| compound | symmetry | system | method | volume [Å³/atom] | expt. |
|---|---|---|---|---|---|
| MgMnV(PO₄)₂F₂ | #2 | - | r²SCAN+U | 12 | - |
| CaRu₂O₅ | #14 | - | DFT-r2SCAN | 11 | - |
| PdRuMoO6 | P42nm | - | DFT-r2SCAN | 11 | - |
| GaRhF₆ | #162 | - | DFT-r2SCAN | 14 | - |
| Cu₄MoO₅ | #82 | - | DFT-r2SCAN | 14 | - |
| SrZnNiO₃ | #11 | - | r²SCAN+U | 13 | - |
| Zr₃Cu₅ | #64 | spin-unpolarized | DFT-r2SCAN | 16 | - |
| MnFeSe2I | C2/m | - | r²SCAN+rVV10 | 25 | - |
| orthorhombic perovskite sodium antimonate | - | - | DFT-r2SCAN | 11 | volume = 11.21 Å³/atom (diffraction) |
| InZrN | #156 | spin-unpolarized | DFT-r2SCAN | 17 | - |
| LiCu₅V₂O₈ | #111 | - | r²SCAN+U+rVV10 | 11 | - |
| Ti₃Mn₃GaSi₂ | #189 | - | DFT-PBEsol | 13 | - |
| ZnScNb₂N₅ | #160 | - | DFT-r2SCAN | 11 | - |
| ZnRh₂O₅ | #31 | - | DFT-r2SCAN | 11 | - |
| Ta2Ni8Cu2Zn5Al3 | P4/mmm | - | DFT-r2SCAN | 12 | - |
| In₃O₄ | #9 | spin-unpolarized | DFT-r2SCAN | 14 | - |